Simulation summary

According to HSE06, actinium sulfide (space group #62) has a calculated minimum direct band gap of 2.14 eV and a calculated SOC-corrected band gap of 2.07 eV.

At the r²SCAN+rVV10 level, Ag16Sn7TaTe8S16 (space group #1) shows a volume per atom of 26.1 Å^3/atom.

At the r²SCAN+U level, CaLaCrVO6 (space group Pc) shows a formation energy per atom of -3.06 eV per atom.

According to HSE06, scheelite strontium tungstate (space group #88) has a formation energy per atom of -2.69 eV per atom. In experiments on SrWO4 (I41/a), the formation enthalpy is -1635 kJ/mol, or -2.8243 eV/atom (298 K).

At the r²SCAN+rVV10 level, Hf3Cu2Ge3 (space group #63) shows a modulus of elasticity in shear of 83 GPa and a Young's modulus (Y) of 210 GPa.

According to HSE06, ilmenite-type zinc metastannate has a calculated energy gap of 3.36 eV. Experimentally, it has an optical gap of 3.7 eV (at an unstated temperature, by optical absorption).

At the r²SCAN+rVV10 level, Er4SiSe3 (space group #139) shows a volume per atom of 23.0 Å^3/atom.

According to r²SCAN+rVV10, Hg8Cd3TaTe8S4 (space group #8) has a ρ of 7.18 g/cc, an energy above the lowest-energy combination of other phases of 197 meV per atom, a cohesive energy E_c of 2.33 eV per atom and a DOS(E_F) of 0.16 per eV per atom.